DFT results

[PBE+D3(BJ)] γ-indium(II) selenide (R3m, No. 160): orientationally averaged effective hole mass (harmonic average) = 0.104 m₀; vs lab value: hole mass = 0.73 m_e (γ, in the basal plane, photoluminescence)
[PET-OMat-S (machine-learned potential)] orthorhombic Ta₃As₅ (Pmmm, No. 47) (remark: without LO-TO splitting): top zone-centre optical mode = 209 1/cm
[MACE-MPA-0 (machine-learned potential)] tetragonal Sn₂Mn₅ScC₂ (I4/mmm, No. 139): bulk modulus B = 96 GPa
[vdW-DF] tetragonal Ni₂PtPd (P4mm, No. 99): net magnetic moment μ = 0.45 μ_B/atom
[PBE] scheelite lanthanum orthoniobate: volume = 14.4 Å³/atom; vs lab value: LaNbO4 (C2/c): volume = 13.85 Å³/atom (diffraction)
[PBEsol] orthorhombic SnCa₂Sb (Amm2, No. 38): volume = 28.9 Å³/atom
[PBEsol] monoclinic Pt₃FeB₄ (Cm, No. 8): mean Pt-site bond distance (CN = 7) = 2.381 Å
[PBEsol] tetragonal ZrHfPb₂O₆ (I4mm, No. 107), (110) biaxial strain, ε = +1%: average electron effective mass = 0.33 m₀